Computed values

Within HSE06, TiK3F7 (space group R-3m, rhombohedral) is found to have a calculated direct gap Eg^dir of 4.94 eV.
Within HSE06, Bi2YO4Br (space group P4/mmm, tetragonal) is found to have a calculated direct gap Eg^dir of 2.82 eV.
LiSr2Cu3Se4 (space group Pmn21) was studied in HSE06, where its calculated direct gap Eg^dir equals 2.06 eV.
Zr2Ru3Sb2 (space group R3m) (no spin) was studied in r2SCAN+rVV10, where its calculated direct gap Eg^dir equals 0.99 eV.
Within HSE06, TaBa2SbO6 (space group Fm-3m, cubic) is found to have a calculated direct gap Eg^dir of 2.81 eV.
Pb2HgO2Cl2 (space group C2/m) was studied in HSE06+D3, where its calculated direct gap Eg^dir equals 3.29 eV, its density ρ equals 8.06 g/cm3 and its energy relative to competing phases equals -52 meV/atom.
Sn2Rb2O3 (space group Pmma, orthorhombic) was studied in HSE06, where its calculated direct gap Eg^dir equals 2.25 eV.
Ag2HgBr4 (space group Fd-3m) was studied in r2SCAN+rVV10, where its calculated direct gap Eg^dir equals 0.81 eV.
Measurements on PbO2 (P42/mnm) find a density of 9.3 g/cm³ (specific gravity). Within HSE06+D3, β-PbO2 (space group P42/mnm) is found to have a calculated direct gap Eg^dir of 0.49 eV, a density ρ of 9.76 g/cm3 and an energy relative to competing phases of -31 meV/atom.
Within HSE06, sodium yttrium oxide (space group C2/c, monoclinic) is found to have a calculated direct gap Eg^dir of 5.97 eV.
Within HSE06, Sn3SrS4 (space group Cm, monoclinic) is found to have a calculated direct gap Eg^dir of 1.79 eV.
vacancy-ordered double perovskite rubidium hexabromostannate (space group Fm-3m, cubic) was studied in r2SCAN+rVV10, where its calculated direct gap Eg^dir equals 1.54 eV.
Experimentally, As2O3 (monoclinic, P21/c) has a band gap of 4.0 eV. Within vdW-DF3-opt2, arsenic trioxide (space group P6/mmm, hexagonal) is found to have a calculated direct gap Eg^dir of 3.16 eV.
In experiments on ThNF (R-3m), the band gap is 3.0 eV (approximate experimental value). thorium nitride fluoride (space group R-3m, rhombohedral) was studied in r2SCAN+rVV10, where its calculated direct gap Eg^dir equals 2.63 eV.
Within HSE06, Tl5P3O10 (space group C2) is found to have a calculated direct gap Eg^dir of 4.45 eV.
Within r2SCAN+rVV10, SnMgI4 (space group P-3m1, trigonal) is found to have a calculated direct gap Eg^dir of 2.31 eV.